* MnFe2InC (space group C2/m): r²SCAN mean Bader basin volume (Mn) 11.1 Å³, mean Bader basin volume (Fe) 11.6 Å³, mean Bader basin volume (In) 18.6 Å³, mean Bader basin volume (C) 10.2 Å³
* C2 Ga2 Mo3 Nb1 (space group P3m1, no. 156): r²SCAN nearest neighbours (Mo–C) 2.11 Å, nearest neighbours (Nb–C) 2.18 Å, nearest neighbours (Mo–Ga) 2.73 Å
* Hf1 Zn2 Zr2 (space group P4/mbm, no. 127): r²SCAN field gradient Vzz (Hf) 7.70 ×10²¹ V/m², field gradient's asymmetry (Hf) 0.00, quadrupole coupling size (Hf) 628 MHz, highest NQR line (Hf) 134 MHz, field gradient Vzz (Zr) -5.90 ×10²¹ V/m², field gradient's asymmetry (Zr) 0.55
* F2 N2 O4 Xe1 (space group P-1, no. 2): r2SCAN+rVV10 hole mass (at 15° from [011]) 0.98 m_e, hole mass (at 16° from [1−11]) 3.4 m_e, hole mass (at 17° from a) 8.2 m_e
* Ga3 Mg1 Pd4 Y2 (space group P-4m2, no. 115): r²SCAN absorption of a small sphere in water (400 to 700 nm) 28 μm²/μm³, absorption of a small sphere in water (700 to 1350 nm) 4.5 μm²/μm³
* La3 O3 Sb1 (space group C2/m, no. 12): r²SCAN elastic constant (C46) 1.5 GPa
* Ga1 Mg14 Sn1 (space group Amm2, no. 38): r²SCAN absorption of a small sphere in water (400 to 700 nm) 5.4 μm²/μm³, absorption of a small sphere in water (700 to 1350 nm) 1.3 μm²/μm³
* Ti5MoMn6 (space group Immm): r²SCAN field gradient Vzz (Mo) -0.36 ×10²¹ V/m², field gradient's asymmetry (Mo) 0.66, quadrupole coupling size (Mo) 0.189 MHz, highest NQR line (Mo) 0.053 MHz
* O6 Ru1 Sc1 Ti1 (space group P-31c, no. 163): r²SCAN distance to the next valence band of its spin 0.00 eV
* C<sub>20</sub>H<sub>22</sub>Cl<sub>2</sub>N<sub>2</sub>O<sub>6</sub>PdS<sub>2</sub> (space group P-1, no. 2): r2SCAN+rVV10 shifted to the HSE06 gap calculated onset above band gap 0.37 eV, onset of direct absorption at 10 per μm 3.12 eV, direct absorption at 589 nm 0.00 per μm, efficiency of an ideal solar cell 0.5 μm thick by direct absorption 4.9 %
* Cs2U3O8(TeO3)2 (space group P-1): r²SCAN volume 19.7 Å³/atom [observed: volume = 19.02 Å³/atom (diffraction)]
* H2 S2 Te1 Th2 (space group R-3m, no. 166): r2SCAN+rVV10 formation energy -1.54 eV/atom
* SrSeO4 (space group Cmcm): HSE06 calculated band gap 5.98 eV
* Pb2 Pt3 Se2 (space group Cmcm, no. 63): r²SCAN plasma frequency 2.44 eV, rms Fermi velocity 5.14 ×10⁵ m/s, resistivity times mean free path 45.7 ×10⁻¹⁶ Ω m², lowest plasma frequency 1.91 eV, highest plasma frequency 3.12 eV, resistivity times mean free path along best axis 28.9 ×10⁻¹⁶ Ω m²
* BaIn2Sn2 (space group I4/mmm): r²SCAN states at the Fermi level 0.31 per eV per atom
* CaZnGa (space group P-6m2): r²SCAN states at the Fermi level per eV per atom of its element (Ca 3d) 0.41, states at the Fermi level per eV per atom of its element (Zn 3d) 0.009, states at the Fermi level per eV per atom of its element (Ga 4s) 0.019, states at the Fermi level per eV per atom of its element (Ga 4p) 0.45
* Pd3 Sc3 Zn2 (space group P6<sub>3</sub>/mcm, no. 193): r²SCAN volume 17.5 Å³/atom
* Au1 S3 Y4 (space group Cmmm, no. 65): r²SCAN reflectance (450 nm) 37 %, reflectance (550 nm) 44 %, reflectance (633 nm) 47 %, reflectance (650 nm) 47 %
* Au1 Ga1 La4 N1 (space group Cmcm, no. 63): r²SCAN states at Fermi level with spin-orbit coupling 0.87 per eV per atom
* dizirconium carbide (space group R-3m, no. 166): r²SCAN states at the Fermi level 0.53 per eV per atom
* Cu1 Pd1 Pt1 Ti1 (space group I-4m2, no. 119): r²SCAN quadrupole coupling size (Pd) 70.4 MHz, highest NQR line (Pd) 21.1 MHz, field gradient Vzz (Cu) -3.61 ×10²¹ V/m², field gradient's asymmetry (Cu) 0.00, quadrupole coupling size (Cu) 19.2 MHz, highest NQR line (Cu) 9.60 MHz
* Ba2BiAlSe5 (space group Cmc21): r2SCAN+rVV10 shear modulus 20.5 GPa, Young's modulus 52.8 GPa, Poisson ratio 0.29, density 5.64 g/cm³, hydrostatic bulk modulus 40.6 GPa, universal anisotropy index 0.89
* Ba2 Ga4 In1 Pt3 (space group P-4m2, no. 115): r²SCAN colour CIELAB (L*) 81, colour CIELAB (a*) -6, colour CIELAB (b*) 10, colour CIELAB (C*) 11
* Cu2 Sr1 Zn1 (space group R-3m, no. 166): r²SCAN states at the Fermi level 0.43 per eV per atom
* CoFeP2O7 (space group P1): r2SCAN+U electrons per atom (filled shells, Co 3d) 7.2, band centre from the valence band top (filled shells, Co 3d) -3.17 eV, electrons per atom (filled shells, Fe 3d) 6.2, band centre from the valence band top (filled shells, Fe 3d) -3.25 eV, electrons per atom (filled shells, P 3p) 0.9, band centre from the valence band top (filled shells, P 3p) -6.76 eV
* C10H23NO4 (space group P-1): r2SCAN+rVV10 formation energy -0.37 eV/atom
* O14 P5 Sb1 (space group Pnma, no. 62): r²SCAN energy above hull 0.0 meV/atom, cohesive energy 5.07 eV/atom, density 3.24 g/cm³, formation energy with spin-orbit coupling -2.105 eV/atom
* NbAuGaAl (space group Pmmm): r²SCAN bulk modulus 155 GPa
* Ta2WTe2Se4 (space group P3m1): HSE06 calculated band gap 0.00 eV
* Bi1 In1 Ti6 (space group Amm2, no. 38): r²SCAN nearest neighbours (Ti–Ti) 2.73 Å, nearest neighbours (Ti–In) 2.89 Å, nearest neighbours (Ti–Bi) 2.91 Å
* Sc2PdPtSb2 (space group Pm): r²SCAN hole mass (at 7° from c) 0.35 m_e, hole mass (at 7° from the normal to the bc plane) 0.36 m_e, hole mass (along b) 0.37 m_e
* Ba2 Ge3 Mg1 Zn4 (space group P-4m2, no. 115): r²SCAN reflectance (450 nm) 51 %, reflectance (550 nm) 52 %, reflectance (633 nm) 51 %, reflectance (650 nm) 52 %